Calculated properties

| Compound | Space group | System | lab value | Theory | Remark | Result |
|---|---|---|---|---|---|---|
| Fe₂PdMn₃Ni₉ | Imm2 | - | - | PET-OMat-S (machine-learned potential) | - | volume 11.7 Å³ per atom |
| KNa₂VO₄ | I4̄2m | substitutional Cs impurity at the Na site, 1-in-8 replacement | - | DFT-r2SCAN | - | substitution energy 0.82 eV |
| AgBiSF₂ | Cmcm | (100) facet, film thickness 5.7 Å | - | DFT-HSE06 | - | ionization potential 7.22 eV |
| Sn3Ge7 | Imm2 | - | - | rev-vdW-DF2 | - | density of states within about 0.4 eV of the Fermi level 0.107 states/eV per atom |
| NiNb₂S₆ | C2/m | 2D form, 1-layer | - | r2SCAN+rVV10 | - | mean distance to the nearest neighbour 2.318 Å; height between the outermost atoms 3.536 Å; lattice constant a 3.278 Å; lattice constant b 17.62 Å |
| Cd4Zn2Se5Te | P3m1 | - | - | DFT-HSE06 | - | computed widest gap near the Fermi level 0.756 eV; computed gap between filled and empty levels 0.756 eV |
| PdAl₅ | I4/mcm | substitutional Sn impurity at the Al site (9-fold site), 1-in-40 replacement | - | DFT-HSE06 | - | density of states within about 0.4 eV of the Fermi level 0.209 states/eV per atom |
| B8 BaO | - | - | BaO (rocksalt, Fm-3m): band gap 4.0 eV | HISS | - | computed widest gap near the Fermi level 4.484 eV; computed gap between filled and empty levels 4.484 eV |
| LiLa₂ReO₆ | P2₁/c | (010) facet, film thickness 11.3 Å | - | DFT-PBEsol | - | ionization potential 3.91 eV |
| CdI2 | P-3m1 | sheet, 1 layer | bulk CdI2 (P63mc): band gap 3.47 eV (an indirect gap, at an unstated temperature, from the absorption edge) | PBEsol+D3(BJ) | - | computed band gap 2.44 eV |
| SrWO₄ | C2/c | substitutional Sn impurity at the W site, 1-in-4 replacement | - | DFT-PBEsol | doubtful: it relaxed to a cell whose proportions differ from the given one's by over 8% | net spin moment of the cell 2 μB; largest spin moment on one atom 0.478 μB |
| MgTe | Cmc21 | - | MgTe (P63mc): volume 32.42 Å³/atom (diffraction) | PET-OMAD-S (machine-learned potential) | - | volume 33.3 Å³ per atom |
| α-NbO₂ | - | neutral O vacancy (site 4 of 4), 48-site supercell, μ_Nb at the Nb-rich limit | - | MS2 | doubtful: it includes the strain energy of another functional's geometry | defect formation energy 1.96 eV |
| TiAu₂ | I4/mmm | - | - | AM05 | - | density of states within about 0.4 eV of the Fermi level 0.763 states/eV per atom; spin polarisation near the Fermi level 15.96 %; largest spin moment on one atom 0.228 μB |
| Sr₂Ir₄InSb₃ | C222 | substitutional Sn impurity at the Sb site (4-fold site), 1-in-9 replacement | - | optB88-vdW | doubtful: it includes the strain energy of another functional's geometry | substitution energy -0.02 eV |
| TiSn3S2Se6 | Cm | - | - | DFT (LDA) | doubtful: it includes the strain energy of another functional's geometry | energy of formation -0.54 eV per atom |
| MgAg₂TiS₄ | I4̄ | substitutional P impurity at the S site, 1-in-16 replacement | - | DFT-HSE06 | - | computed widest gap near the Fermi level 1.101 eV; computed gap between filled and empty levels 0.944 eV; net spin moment of the cell 1 μB; largest spin moment on one atom 0.340 μB |
| Sn4SbP2 | R-3m | - | - | optB88-vdW | doubtful: it includes the strain energy of another functional's geometry | energy of formation 0.03 eV per atom |
| SrHOI | Pnma | - | - | DFT-HSE06 | - | volume 22.6 Å³ per atom |
| W₄Mo₅ | I4/mmm | substitutional vanadium impurity at the W site, 8.33% V substitution | - | r2SCAN+SOC | - | density of states within about 0.4 eV of the Fermi level 0.521 states/eV per atom |
| V₃Cr₅ | P4/mmm | - | - | DFT-r2SCAN | - | computed band gap 0.00 eV |
| Ti₂RhNiSb₂ | R3m | neutral Ni vacancy, supercell of 24 atoms | - | DFT-HSE06 | - | density of states within about 0.4 eV of the Fermi level 0.207 states/eV per atom |
| K₂NaZnF₆ | I4/m | substitutional Cd impurity at the Zn site, 1-in-4 replacement | - | SG4 | - | density of states within about 0.4 eV of the Fermi level 0.609 states/eV per atom |
| MgHfPtZn | F4̄3m | - | - | DFT-r2SCAN | - | density of states within about 0.4 eV of the Fermi level 0.387 states/eV per atom |